Mg4HfAg5 (P4/mmm), (101) surface, 12.5 Å film | HISS | calculated band-gap energy: 0.00 eV
Mg3RhCu2In3 (P-62m), (10-10) surface, 6.6 Å film | HSE06 | calculated band-gap energy: 0.00 eV
RuB (P63/mmc, hexagonal) | HSE12s | calculated band-gap energy: 0.00 eV
CuScS2 (P3m1, trigonal) | PBEsol | calculated band-gap energy: 0.76 eV; vs observed: band gap = 2.05 eV (powder, diffuse reflection spectroscopy)
Ta5Au (Cmmm), (100) surface, 6.9 Å film | r2SCAN+SOC | calculated band-gap energy: 0.00 eV
β-Ni4Mo, (101) face, 6.0-Å-thick slab | r2SCAN | calculated band-gap energy: 0.00 eV; vs observed: bulk Ni4Mo (I4/m): band gap = 0 eV (metallic, no gap)
OsBaF6 (R-3m, rhombohedral), (11-20) face, 7.5-Å-thick slab | HSE06 | calculated band-gap energy: 2.23 eV
AgNbHf (P4/nmm, tetragonal) | r2SCAN | calculated band-gap energy: 0.00 eV
NiCu2GeO5 (C2/m, monoclinic) | PBEsol+DMFT | calculated band-gap energy: 3.16 eV
AgMg2BaSi (I4mm, tetragonal) | vdW-DF2 | calculated band-gap energy: 0.00 eV
In4La3Mg2 (C2/m, monoclinic), (001) face, 17.2-Å-thick slab | HSE06 | calculated band-gap energy: 0.00 eV
AgNiPt2, film with its surfaces parallel to the (11-20) planes, thickness of about 8 Å, with substitution of the outermost Ag by Au | PBEsol | calculated band-gap energy: 0.00 eV
MgCu2GeSe4 (I-42m), (100) surface, 14.3 Å film | r2SCAN+D3(BJ) | calculated band-gap energy: 0.77 eV
Zn5Pd2, film with its surfaces parallel to the (100) planes, thickness: approx. 13 Å | HSE06 | calculated band-gap energy: 0.00 eV
TlInF3 (I4/mmm) | HSEsol | calculated band-gap energy: 3.48 eV
AgCaF3 (R3c, rhombohedral) | HSE06 | calculated band-gap energy: 4.36 eV
Zr2Sc2N3 (C2/m, monoclinic), (001) face, 5.4-Å-thick slab | HSE06 | calculated band-gap energy: 0.00 eV
BiTi (P4/nmm, tetragonal) | SCAN+rVV10 | calculated band-gap energy: 0.00 eV
TaAgRb2S4 (Fddd, orthorhombic), (010) face, 6.8-Å-thick slab | HSE06 | calculated band-gap energy: 3.33 eV
HfSnS4 (C2/c), sheet, 1 layer | HSE06+D3 | calculated band-gap energy: 1.97 eV
Nb2WMo3 (Cmmm), (010) surface, 20.2 Å film | vdW-DF3-opt2 | calculated band-gap energy: 0.00 eV
Zn3AgRh2 (Cmmm, orthorhombic), (010) face, 12.7-Å-thick slab | HSE06 | calculated band-gap energy: 0.00 eV
beta-PbO2, (001) face, 5.1-Å-thick slab | HSE06 | calculated band-gap energy: 1.50 eV; vs observed: bulk PbO2 (β, P42/mnm): optical gap = 1.7 eV
Hf5CoZn4 (P4/mmm) | r2SCAN | calculated band-gap energy: 0.00 eV
Pt4CoFe3 (P4/mmm, tetragonal) | PBEsol+DMFT | calculated band-gap energy: 0.00 eV
Cu2NiCo (R3m, rhombohedral), (11-20) face, 6.2-Å-thick slab | HISS | calculated band-gap energy: 0.00 eV
CaMgSb2 (Pmmn), (100) surface, 10.9 Å film | HSE06 | calculated band-gap energy: 0.00 eV
Pt2AuAg3 (P-3m1) | r2SCAN+D3(BJ) | calculated band-gap energy: 0.00 eV
HgCu2GeS2Te2 (Fmm2, orthorhombic), (110) face, 11.6-Å-thick slab | PBEsol | calculated band-gap energy: 0.65 eV
Zn2HgS3 (R3m, rhombohedral), (11-20) face, 3.9-Å-thick slab | HSEsol | calculated band-gap energy: 3.26 eV
GaZnCuIr (I-4m2, tetragonal), (100) face, 5.7-Å-thick slab | HSE06 | calculated band-gap energy: 0.00 eV
ordered Cd0.5Hg0.5Se0.5Te0.5 (Cm, monoclinic) | HSE06 | calculated band-gap energy: 0.24 eV